Experiment gives Na3Sb (hexagonal, P63/mmc) an electron affinity of 2.5 eV (n-type photocathode). We ran PBE on the (0001) surface of hexagonal Na3Sb (space group P63/mmc) (19.1 Å film) and found that its E_vac − E_CBM is 2.4 eV. When a (010)-oriented surface of orthorhombic TiAg2BaSe4 (space group I222) (11.2 Å thick film) is calculated with PBE, the E_vac − E_CBM is 4.8 eV. We ran PBEsol on a (110)-oriented surface of zinc-blende ScN (space group F-43m) (8.6 Å thick film) and found that its E_vac − E_CBM is 2.1 eV. When a (11-20)-oriented surface of trigonal BiLaS3 (space group P3m1) (4.6 Å thick film) is calculated with LAK, the E_vac − E_CBM is 3.8 eV. When the (111) surface of Cs2SnI6 (space group Fm-3m) (20.9 Å film) is calculated with PBE0@PBE, the E_vac − E_CBM is 5.0 eV. We ran PBE on a (100)-oriented surface of orthorhombic ordered GaP0.5As0.5 (space group Pmn21) (7.9 Å thick film) and found that its E_vac − E_CBM is 4.0 eV. When a sheet of h-GaTe (1 monolayer) is calculated with PBE+D3, the E_vac − E_CBM is 3.8 eV. Experimentally, the (10-10) surface of ZnO (P63mc) has an electron affinity of 4.6 eV ((10-10) face). We ran PBE on a (10-10)-oriented surface of wurtzite ZnO (11.4 Å thick film) and found that its E_vac − E_CBM is 4.9 eV. We ran HSE06@PBE on a sheet of monoclinic HfS3 (space group P21/m) (2-layer slab) and found that its E_vac − E_CBM is 4.4 eV. When HfO2 (phase not stated) is measured, the electron affinity is 2.5 eV. We ran LDA on a (100)-oriented surface of rutile HfO2 (space group P42/mnm) (4.8 Å thick film) and found that its E_vac − E_CBM is 3.7 eV. When a (110)-oriented surface of double perovskite InNaCs2Cl6 (7.4 Å thick film) is calculated with PBEsol+D3, the E_vac − E_CBM is 3.6 eV. When a (11-20)-oriented surface of rhombohedral ordered AlP0.75As0.25 (space group R3m) (9.8 Å thick film) is calculated with HSE06+D3(BJ), the E_vac − E_CBM is 4.4 eV.